compound & space group & system & method & ΔG_pbx (pH 7, 1.23 V) [eV atom⁻¹] & fraction of non-O, non-H atoms dissolved or released as gas at pH 7 and 1.23 V [%] & Pilling–Bedworth ratio for the O-containing solids formed at pH 7 and 1.23 V \\
\hline
BeHAsO₄·H₂O & No. 1 & pH: 7 & a Pourbaix diagram (r²SCAN+rVV10, with tabulated energies of ions and oxides) & 0.07 & 25 & 0.7 \\